DFT results

Al2AsB3P4 (space group R3m), biaxially strained by -3% in the (0001) plane by PBEsol -> average volume per atom 14.6 Å³/atom
CoGe2 (space group P42/mnm), biaxially strained by +2% in the (001) plane by AM05 -> average volume per atom 16.5 Å³/atom
C2Cr3N3Ta2 (space group P3m1), biaxially strained by -2.25% in the (0001) plane by r2SCAN -> average volume per atom 9.0 Å³/atom
Ca3SiO (space group Pnma), -0.5% biaxial strain in the (010) plane by PET-MAD-S 1.6 (machine-learned potential) -> average volume per atom 20.6 Å³/atom; vs measured: unstrained Ca3SiO (Pnma): volume = 20.98 Å³/atom (diffraction)
Br3Cs2I2In3 (space group C2/m) by SevenNet-0 (machine-learned potential) (remark: doubtful: it relaxed to a cell whose proportions differ from the given one's by over 8%) -> average volume per atom 46.2 Å³/atom
Mn4N (space group Pm-3m), biaxially strained by +3% in the (110) plane by PBEsol (remark: doubtful) -> average volume per atom 10.5 Å³/atom; vs measured: unstrained Mn4N (Pm-3m): volume = 11.57 Å³/atom (diffraction)
LiNbO3-type MgTiO3 (space group R3c), -2% biaxial strain in the (0001) plane by PBEsol -> average volume per atom 9.9 Å³/atom; vs measured: unstrained MgTiO3 (R-3): volume = 10.26 Å³/atom (diffraction)
O8Zr5 (space group R-3m) by MACE-MPA-0 (machine-learned potential) (remark: doubtful: it relaxed to a cell whose proportions differ from the given one's by over 8%) -> average volume per atom 14.0 Å³/atom